scandium niobate (C2/m), +2.4% biaxial strain in the (001) plane, other dimensions held by HSE06 -> calculated lowest direct band-gap energy E_dir 5.303 eV, strain energy Es 19.15 meV/atom, average in-plane normal stress (+ tensile, − compressive) 8.747 GPa [lab value: ScNbO4 (P2/c): optical gap = 4.8 eV (from a fit with excitons, not a Tauc plot, at room temperature, by diffuse reflectance, on a powder)]
SrMgCu2Ge2 (P-3m1), on the lattice of SrMgZn2Ge2 by PBEsol -> c-axis resistivity–mean free path product 18.48 10⁻¹⁶ Ω m²